Computed values

r²SCAN predicts that MoCo3SiGe3 in P1 (at 5 GPa) has a d_max from Mo to its first coordination shell of 2.879 angstrom and a relative volume variation of -2.655 %.
PET-OMat-S (machine-learned potential) gives Sn2Pb3Se2Te3 in R-3m a bulk modulus B0 of 42 GPa.
PBEsol gives scheelite-type barium tungstate in I4_1/a a volume per atom of 16.4 Å³ per atom.
HSE06 predicts that Cd3Be2Se5 in Imm2 has a calculated direct gap Eg,dir of 2.204 eV.
HSE06 gives reidite (zirconium silicate) in I4_1/a (at 16 GPa) a unit-cell parameter a of 4.657 angstrom, a cell length c of 10.23 angstrom, a crystal density of 5.489 g/cm³, a ⟨dNN⟩ of 1.710 angstrom, a minimum distance from Si to its nearest neighbors of 1.629 angstrom and a d_max from Si to its first coordination shell of 1.629 angstrom. In experiments on ZrSiO4 (reidite, scheelite type, I41/a) at ambient pressure, the density is 5.16 g/cm³. In experiments on ZrSiO4 (scheelite, I41/a) at ambient pressure, a = 4.712 Å.
HSE06 gives CeNiPb in P6_3/mmc a calculated direct gap Eg,dir of 0.414 eV.
r²SCAN predicts that β-CuCNS in P6_3mc (uniaxial ε_[11-20] = -4.5%, ε⊥ = 0) has an effective mass of electrons of 0.72 mₑ.
rev-vdW-DF2 gives L12 AuCu3 a bulk modulus B0 of 151 GPa. As measured, it has a bulk modulus of 152 GPa.
HSE12s gives Hf4Fe3Rh in P4/mmm (remark: doubtful) a spin polarisation in the vicinity of the Fermi level of 18.97 %.
r²SCAN predicts that Zr2IrGa3 in R-3m has a crystal density of 9.658 g/cm³, a ⟨dNN⟩ of 2.733 angstrom, a unit-cell parameter a of 5.235 angstrom, a cell length c of 12.69 angstrom and an average distance from the Zr site to its 16 nearest neighbors of 3.093 angstrom.
LDA gives TiW3S6Se2 in R-3m (remark: doubtful: it includes the strain energy of another functional's geometry) a formation energy from the elements of -0.77 eV/atom.
r²SCAN gives KNiO6I in P312 a VRH shear modulus G of 33.51 GPa, a VRH Young's modulus of 85.50 GPa, an elastic modulus C11 of 190.2 GPa, an elastic modulus C12 of 73.94 GPa and an elastic modulus C13 of 24.08 GPa.